Computed values

rhombohedral Sr2OsBiO6 (space group R-3, #148) (constrained to the Ba2OsBiO6 lattice) was studied in PBEsol+SOC, where its maximum atom-resolved spin moment equals 1.728 μ_B and its largest orbital moment magnitude on any atom equals 0.135 μ_B.
cubic CrGa (space group Fd-3m, #227) was studied in DFT (LDA), where its maximum atom-resolved spin moment equals 1.919 μ_B.
Within AM05, monoclinic PdFe2Te4 (space group C2/m, #12) (FM configuration) is found to have a maximum atom-resolved spin moment of 1.040 μ_B.
orthorhombic CoMnO2F2 (space group Cmmm, #65) was studied in hybrid DFT (HSE06) (remark: not the ground state), where its maximum atom-resolved spin moment equals 3.487 μ_B.
CrCoF6 (space group R-3) was studied in r2SCAN+rVV10, where its maximum atom-resolved spin moment equals 3.057 μ_B.
tetragonal Sr3Fe2O4Br2 (space group I4/mmm, #139) (constrained to the Sr3Fe2O4Cl2 lattice) was studied in hybrid DFT (HSE06), where its maximum atom-resolved spin moment equals 3.704 μ_B.
Within EV93, alpha-MnMoO4-type chromium vanadate (space group C2/m, #12) (at p = 3 GPa) is found to have a maximum atom-resolved spin moment of 2.716 μ_B. As measured, CrVO4 (Cmcm) at ambient pressure has an ordered moment of 2.1 μB (powder, for Cr, 4.2 K, low-resolution neutron diffraction).
CrPSiO (space group Pmc21) (spins up-down-up-down) was studied in AM05, where its maximum atom-resolved spin moment equals 3.211 μ_B and its total energy with respect to the solution started from parallel spins equals -199.1 meV per Cr atom.
Within hybrid DFT (HSE06), triclinic Cr2MoNb2N5 (space group P1, #1) (remark: doubtful) is found to have a maximum atom-resolved spin moment of 2.699 μ_B.
Within WC, cubic MnHg3Se4 (space group P-43m, #215) (ferromagnetic (001) planes stacked antiferromagnetically) is found to have a maximum atom-resolved spin moment of 4.271 μ_B.
Within DFT (r2SCAN), orthorhombic copper molybdate (space group Cmcm, #63) is found to have a maximum atom-resolved spin moment of 0.688 μ_B.
Within DFT (LDA), hexagonal V3Se2Te4 (space group P-6m2, #187) is found to have a maximum atom-resolved spin moment of 0.832 μ_B.